First-principles data

DFT-r2SCAN predicts that tungsten(IV) oxide (WO₂) (No. 11) has a magnetic moment of 0.00 Bohr magnetons per atom.

DFT-r2SCAN gives VTi₄C₅ (No. 87) a ρ of 5.10 g cm⁻³, a crystal binding energy relative to isolated atoms of 7.04 eV per atom and a density of states at the Fermi level of 0.261 per eV per atom.

DFT-r2SCAN predicts that CdAu₂Pd₃ (No. 12) has a shear modulus μ of 37 GPa and an E-modulus of 103 GPa.

DFT-r2SCAN gives Re3CoOs (Pmma) a signed distance to the hull of all other phases (positive above) of 31 meV per atom and a density of states at the Fermi level of 0.65 per eV per atom.

Boltzmann equation in PET-MAD, on a structure that the potential relaxed and DFT didn't predicts that Sn₃ScLiO₈ (No. 186) (temperature: 300) has a coherence fraction κC/κL at 300 K (MLIP, BTE) of 2.51 %, a four-phonon scattering fraction for heat-carrying phonons at 300 K (BTE, MLIP) of 2.5 %, a phonon mean free path at 50% cumulative lattice thermal conductivity at 300 K (BTE, machine-learning potential) of 96.5 nm, a κ_lat (a axis, 300 K, MLIP-BTE) of 15.27 W m⁻¹ K⁻¹, a lattice thermal conductivity along the b axis at 300 K from the Boltzmann transport equation with a machine-learning potential of 15.27 W m⁻¹ K⁻¹ and a MLIP-based BTE lattice thermal conductivity along c at 300 K of 9.52 W m⁻¹ K⁻¹.

DFT-r2SCAN gives the (001) surface of Hf3Ti2Nb5O15N5 (P21) a γ_surf of 1.42 J/m^2.

DFT-r2SCAN gives NbTaCdO₆ (No. 143) a magnetic moment of 0.00 Bohr magnetons per atom.

the Bethe-Salpeter equation (on r2SCAN's bands) gives delafossite copper scandium oxide (No. 166) a BSE-calculated electron–hole binding energy of the lowest-lying spin-singlet exciton of 0.280 eV, an energy offset ΔE of the lowest optically bright exciton from the lowest singlet state of 0.000 meV, an E(first non-dark singlet) − E(S1) of 0.000 meV, a total oscillator strength f_tot of the first bright exciton of 3.68 per nm³ and an oscillator strength of the first bright exciton along its strongest polarization direction of 5.5 per nm³. In the lab, it shows an exciton binding of 0.38 eV (the top of a reported range from 0.3 eV).